rutile-type FeF2 was studied in PET-OMat-S (machine-learned potential), where its cell volume per atom equals 13 Å^3/atom. Experimentally, FeF2 (P42/mnm) has a volume of 12.16 Å³/atom (diffraction).